Volume: theory against experiment

### GdRh3B2 (P6/mmm)
| source | value | notes |
|---|---|---|
| expt. | 13.11 Å³/atom | diffraction |
| DFT-r2SCAN | 13.15 Å³/atom | calculated |
| r²SCAN+rVV10 | 13.04 Å³/atom | calculated |
| DFT-PBE | 13.36 Å³/atom | calculated |

### MAB phase Mn2AlB2
| source | value | notes |
|---|---|---|
| expt. | 9.35 Å³/atom | diffraction |
| r²SCAN+rVV10 | 9.51 Å³/atom | calculated |
| DFT-r2SCAN | 9.59 Å³/atom | calculated |
| the RPA on the volume (on r²SCAN's orbitals) | 9.59 Å³/atom | calculated |

### SrCoP2O7 (P21/c)
| source | value | notes |
|---|---|---|
| expt. | 12.65 Å³/atom | diffraction |
| r²SCAN+U | 12.71 Å³/atom | calculated |

### C14H6Br4F4I2N6 (P-1)
| source | value | notes |
|---|---|---|
| expt. | 15.10 Å³/atom | 120 K, diffraction |
| r²SCAN+rVV10 | 14.64 Å³/atom | calculated |

### antifluorite K2SnCl6
| source | value | notes |
|---|---|---|
| expt. | 27.45 Å³/atom | diffraction |
| expt. | 27.64 Å³/atom | diffraction |
| DFT-PBE | 29.79 Å³/atom | calculated |
| DFT-PBEsol | 27.12 Å³/atom | calculated |
| DFT-r2SCAN | 27.76 Å³/atom | calculated |

### K2AsTe2 (Pnma)
| source | value | notes |
|---|---|---|
| expt. | 37.60 Å³/atom | diffraction |
| r²SCAN+rVV10 | 36.87 Å³/atom | calculated |

### antiperovskite Mn3GaC (Pm-3m)
| source | value | notes |
|---|---|---|
| expt. | 11.83 Å³/atom | diffraction |
| DFT-PBEsol | 10.65 Å³/atom | calculated |
| DFT-PBE | 11.05 Å³/atom | calculated |
| SevenNet-l3i5 (machine-learned potential) | 11.2 Å³/atom | calculated |

### Er4(Te4O10)(SO4)4 (P-1)
| source | value | notes |
|---|---|---|
| expt. | 14.58 Å³/atom | 100 K, diffraction |
| DFT-r2SCAN | 14.8 Å³/atom | calculated |